How well do first-principles methods describe CsCl-type CaHg (Pm-3m)?

Superconducting temperature
- calculated, PBEsol+SOC: 0.14 K
- calculated, r2SCAN meta-GGA: 0 K
- calculated, PBEsol+SOC, by Allen and Dynes formula: 0.16 K
- calculated, PBEsol+SOC, by McMillan's formula: 0.16 K
- expt.: 1.6 K (B2 (CsCl type))

Melting point
- calculated, DFT (PBEsol): 1194 K
- expt.: 1234 K (polycrystal, thermal analysis)

Formation energy
- calculated, DFT (PBE): -0.567 eV/atom
- calculated, RPBE: -0.392 eV/atom
- calculated, MACE-MPA-0 (machine-learned potential): -0.554 eV/atom
- calculated, r2SCAN meta-GGA: -0.604 eV/atom
- calculated, revPBE: -0.576 eV/atom
- calculated, PBE+D3: -0.566 eV/atom
- calculated, SevenNet-l3i5 (machine-learned potential): -0.561 eV/atom
- calculated, revTPSS: -0.577 eV/atom
- calculated, optB88-vdW: -0.602 eV/atom
- calculated, r2SCAN+rVV10: -0.615 eV/atom
- calculated, the RPA on formation and cohesion (on r2SCAN's orbitals): -0.54 eV/atom
- calculated, DFT-LDA: -0.684 eV/atom
- calculated, PET-OMAD-S (machine-learned potential): -0.618 eV/atom
- calculated, DFT (PBEsol): -0.617 eV/atom
- expt.: -114 kJ/mol, or -0.589 eV/atom (formation enthalpy, 298 K, Knudsen effusion mass spectrometry)

Band gap
- calculated, revPBE: 0.00 eV
- calculated, DFT (PBE): 0.00 eV
- calculated, r2SCAN meta-GGA: 0.00 eV
- calculated, r2SCAN+rVV10: 0.00 eV
- calculated, HSE06 hybrid DFT: 0.00 eV
- calculated, RPBE: 0.00 eV
- calculated, rSCAN: 0.00 eV
- calculated, MS2: 0.00 eV
- calculated, DFT (PBEsol): 0.00 eV
- calculated, revTPSS: 0.00 eV
- calculated, optB88-vdW: 0.00 eV
- calculated, WC+SOC: 0.00 eV
- calculated, DFT-LDA: 0.00 eV
- calculated, PBE+D3: 0.00 eV
- expt.: 0 eV (B2 (CsCl type), a metal, no gap)

Lattice constant a
- calculated, r2SCAN meta-GGA: 3.759 Å
- calculated, DFT (PBE): 3.801 Å
- calculated, DFT (PBEsol): 3.721 Å
- expt.: 3.75 Å (cubic)
- expt.: 3.758 Å (CsCl type)
- expt.: 3.759 Å (CsCl type)